DFT results

Formula; Symmetry; Method; Result; lab value
TaWReRu; #216; r²SCAN; total magnetic moment per atom 0.00 μB per atom; -
GdSeF; P4/nmm; GGA-PBE; ΔHf -2.85 eV per atom; -
HgCd4O5; C2; r²SCAN; cell volume per atom 13.7 Å³/atom; -
LiLuO2; P21/m; HSE; cell volume per atom 12.8 Å³/atom; -
InAlF4; #127; r2SCAN+rVV10; total magnetic moment per atom 0.00 μB per atom; -
KV(SO4)2; #148; r2SCAN+U; crystal density 2.97 g/cm3; -
SrAgAl2Si; #107; GGA-PBE; "crystal density 4.41 g/cm3; energy relative to competing phases -40 meV per atom; E_coh 3.46 eV per atom; DOS at EF 0.23 per eV per atom"; -
PtAs2; Pa-3; r2SCAN+rVV10; cell volume per atom 17.9 Å³/atom; volume = 17.70 Å³/atom (diffraction)